Simulation summary

compound, symmetry, case, method, calculated band gap [eV], expt.
Al₃Pd₂Y, P6/mmm, -, HSEsol, 0.0, -
epsilon-InSe, -, -, HSE06+D3(BJ), 1.2, "band gap = 1.31 eV (4 K, near-band-edge photoluminescence peak)"
L12 AgCu3, Pm-3m, on the lattice of PdCu3, PBEsol, 0.0, -
Cs2BeO2, I4/mmm, -, r2SCAN, 3.4, -
10H-SiC, P3m1, -1% strain applied along the [0001] axis, PBE0-1/3, 4.2, "unstrained SiC (8-layer polytype, P63mc): band gap = 2.8 eV (optical)"
BiSb₃S₆, Cm, pressurized to 1 GPa, HISS, 1.1, -
TlYSe₂, P6₃/mmc, -1% equibiaxial strain in (0001), GLLB-SC, 2.5, -
Ir₄YCa, F4̄3m, +2% equibiaxial strain in (001), HSE06, 0.0, -